First-principles data

We ran DFT-PBEsol on SnSr2 (Fm-3m) and found that its bulk modulus B_0 is 27 GPa.
When Cu4BaP2 (Cmmm) is calculated with DFT (LDA), the V/N is 16.2 Å3/atom.
We ran MACE-MPA-0 (machine-learned potential) on In2ScGaN4 (Cm) (biaxial ε_∥ = -1%, (100) plane) and found that its lowest zone-center optical phonon frequency (negative if imaginary) is 95.30 cm⁻¹.
We ran DFT-PBEsol on BiBaBO4 (C2/m) and found that its V/N is 15.1 Å3/atom.
We ran DFT-PBEsol on Pb3Sr2GeSb3As (Cm) and found that its V/N is 30.9 Å3/atom.
When CSe2 (Cmce) (at a pressure of 6 GPa) is calculated with DFT (LDA), the lowest zone-center optical phonon frequency (negative if imaginary) is 65.21 cm⁻¹.
When Na2LiAu3C6 (R32) is calculated with DFT-PBEsol, the conduction-band effective mass is 0.29 m₀.
When AuLaSb2 (P4/nmm) (in the unit cell of LaCoSb2) is calculated with AM05, the theoretical VBM–CBM gap is 0.00 eV. Measurements on unstrained AuLaSb2 (P4/nmm) find a band gap of 0 eV (a metal, no gap).
We ran PET-OMAD-S (machine-learned potential) on BaMgSi (Pnma) and found that its bulk modulus B_0 is 36 GPa.
We ran HSE06+BSE on Zn2BeCdS4 (P3m1) (+6.75% [1-100]/[0001] shear strain) and found that its RI at 589 nm (incl. excitons) is 2.560.
We ran DD-RSH-CAM on Al2GaN3 (P4/nmm) and found that its theoretical VBM–CBM gap is 4.47 eV. When Al2GaN3 (alloy, P63mc) is measured, the band gap is 4.87 eV (film, optical transmittance and reflectance).
We ran hybrid DFT (HSE06) on Ni3CoLu2 (R-3m) and found that its theoretical VBM–CBM gap is 0.00 eV.
We ran hybrid DFT (HSE06) on Zn3CdO4 (P-4m2) (uniaxial strain ∥ [001]: +1%, transverse dimensions constant) (remark: without LO-TO splitting) and found that its highest Γ-point phonon frequency is 544 cm⁻¹.
When Al2MgO4 spinel (biaxial ε_∥ = -1.6%, (111) plane) is calculated with DFT (r2SCAN), the theoretical minimum direct band gap is 6.395 eV.
We ran r2SCAN+SOC on Zn3PCl3 (Pm) and found that its theoretical VBM–CBM gap is 2.14 eV.
When Ga3AlN4 (I-42m) (-3% uniaxial strain along [001]) is calculated with DFT (r2SCAN), the ⟨ε_⊥⟩ is 1.095 %.
We ran DFT (r2SCAN) on purple plague (Al2Au) (Fm-3m) (biaxial ε_∥ = +2.4%, (001) plane) and found that its V/N is 18.4 Å3/atom. When unstrained Al2Au (Fm-3m) is measured, the volume is 18.00 Å³/atom (diffraction).
We ran DFT-PBEsol on ZnY2Sb (Amm2) and found that its intrinsic resistivity at 300 K is 43.0 uOhm cm.
We ran DFT-PBEsol on Sr3Sc2Cu2O5S2 (I4/mmm) (remark: without LO-TO splitting) and found that its highest Γ-point phonon frequency is 735 cm⁻¹.
We ran PET-OMat-S (machine-learned potential) on FeZr3O (Pm-3m) (remark: not the ground state) and found that its polycrystalline shear modulus in the Voigt-Reuss-Hill approximation is 48.35 GPa, its E_VRH is 128.8 GPa, its second-order elastic constant C11 is 197.4 GPa, its second-order elastic constant C12 is 93.15 GPa, its second-order elastic constant C44 is 45.98 GPa and its isotropic Poisson ratio (VRH) is 0.332.
We ran r2SCAN+D3(BJ)-ATM on 1T-TiTe2 (P-3m1) (+3% [1-100]/[11-20] shear strain) and found that its DOS within ~0.2 eV of E_F is 0.427 states/eV per atom, its ⟨v_F⟩ is 3.924 10⁵ m/s, its energy relative to the unstrained structure is 2.294 meV atom⁻¹ and its stress in shear is 0.926 GPa.
We ran hybrid DFT (HSE06) on EuMg2As2 (P-3m1) (biaxial ε_∥ = -0.5%, (0001) plane) (remark: doubtful) and found that its theoretical VBM–CBM gap is 1.11 eV.
We ran PET-MAD-S 1.6 (machine-learned potential) on GeSi5 (Imm2) (under uniaxial strain of -1.5% in the [010] direction) and found that its V/N is 20.4 Å3/atom.
When WAlLuO6 (P312) is calculated with AM05, the theoretical VBM–CBM gap is 2.88 eV.